1. SiGe (C2/c): r2SCAN unit-cell parameter a 9.582 Å, lattice parameter b 6.800 Å, lattice constant c 6.787 Å
2. In<sub>5</sub>P<sub>4</sub>As (R3m): PBE unit-cell parameter a 4.246 Å, lattice constant c 52.01 Å, D<sub>calc</sub> 4.743 g/cm^3, mean nearest-neighbour (NN) spacing 2.588 Å, smallest interatomic separation 2.579 Å
3. Hf7ZrCN7 (P1): r2SCAN unit-cell parameter a 3.162 Å, lattice parameter b 5.474 Å, lattice constant c 11.34 Å
4. SnCuPF (P4/mmm), Ag substituting for Cu, 12.5% Ag: PBEsol unit-cell parameter a 3.888 Å, lattice constant c 4.512 Å, average distance from the dopant site to its 2 nearest neighbors 2.351 Å, relative change in volume per atom 0.797 %
5. MoW<sub>2</sub>NbS<sub>8</sub> (P3m1), In atom occupying a W lattice site (site 1 of 2), sublattice concentration 1/6: PBE+D3(BJ) unit-cell parameter a 3.229 Å, lattice constant c 23.95 Å, average distance from the dopant site to its 6 nearest neighbors 2.608 Å, relative change in volume per atom 2.195 %
6. Al<sub>2</sub>GaN<sub>3</sub> (Cm), Ge atom occupying an Al lattice site (site 2 of 4), sublattice concentration 1/8: PBE unit-cell parameter a 16.47 Å, lattice parameter b 3.182 Å, lattice constant c 5.162 Å, average distance from the dopant site to its 4 nearest neighbors 1.986 Å, relative change in volume per atom 2.425 %
7. 4H hexagonal elemental silver, substitutional Au impurity (site 2 of 2), doped with 25% gold: PBEsol unit-cell parameter a 2.872 Å, lattice constant c 9.370 Å, average distance from the dopant site to its 12 nearest neighbors 2.878 Å
8. MoTiC (I-4m2): r2SCAN unit-cell parameter a 4.266 Å, lattice constant c 8.535 Å
9. MoWS<sub>2</sub>Se<sub>2</sub> (Cm), Te atom occupying a S lattice site (next to 1 Mo and 2 W), sublattice concentration 1/12: r2SCAN+D3(BJ) unit-cell parameter a 13.00 Å, lattice parameter b 3.249 Å, lattice constant c 5.628 Å, average distance from the dopant site to its 3 nearest neighbors 2.694 Å, relative change in volume per atom 2.580 %
10. Al<sub>2</sub>GaF<sub>9</sub> (Cmmm), O atom occupying a F lattice site (site 4 of 4), sublattice concentration 1/18: r2SCAN unit-cell parameter a 5.179 Å, lattice parameter b 15.54 Å, lattice constant c 3.664 Å, average distance from the dopant site to its 2 nearest neighbors 1.841 Å, relative change in volume per atom 0.604 %
11. Hf<sub>2</sub>Si<sub>3</sub>C<sub>5</sub> (Cm), Ta atom occupying a Hf lattice site (site 1 of 2), sublattice concentration 1/6: r2SCAN unit-cell parameter a 5.633 Å, lattice parameter b 3.253 Å, average distance from the dopant site to its 4 nearest neighbors 2.053 Å, relative change in volume per atom -0.862 %
12. InAl4Sb5 (Cm), Ge substituting for Sb (site 5 of 5), 1 in 15: r2SCAN unit-cell parameter a 7.614 Å, lattice parameter b 4.400 Å, lattice constant c 18.16 Å, average distance from the dopant site to its 4 nearest neighbors 2.522 Å, relative change in volume per atom -1.654 %
13. SnGeO<sub>4</sub> (Cmmm), Sb atom occupying a Ge lattice site, sublattice concentration 1/4: PBE unit-cell parameter a 6.644 Å, lattice parameter b 6.734 Å, lattice constant c 3.144 Å, average distance from the dopant site to its 6 nearest neighbors 2.048 Å, relative change in volume per atom 5.083 %
14. SiSe2 (Ibam): PBE+D3(BJ) unit-cell parameter a 5.848 Å, lattice parameter b 9.428 Å, lattice constant c 5.840 Å, D<sub>calc</sub> 3.837 g/cm^3, mean nearest-neighbour (NN) spacing 2.298 Å, avg. distance from Se to its 2 NNs 2.298 Å [experimental value: a = 5.998 Å (structure determination, on the paper's own axes), density 3.65 g/cm³]
15. Si<sub>5</sub>GeN<sub>8</sub> (Cc), S atom occupying a N lattice site (site 5 of 8), sublattice concentration 1/16: PBE unit-cell parameter a 7.922 Å, lattice parameter b 13.88 Å, lattice constant c 5.838 Å, average distance from the dopant site to its 3 nearest neighbors 2.188 Å, relative change in volume per atom 4.294 %
16. aluminum antimonide (AlSb) (P3m1), Ge atom occupying an Al lattice site, sublattice concentration 1/18: PBE unit-cell parameter a 4.405 Å, lattice constant c 7.230 Å, average distance from the dopant site to its 4 nearest neighbors 2.759 Å, relative change in volume per atom 0.450 %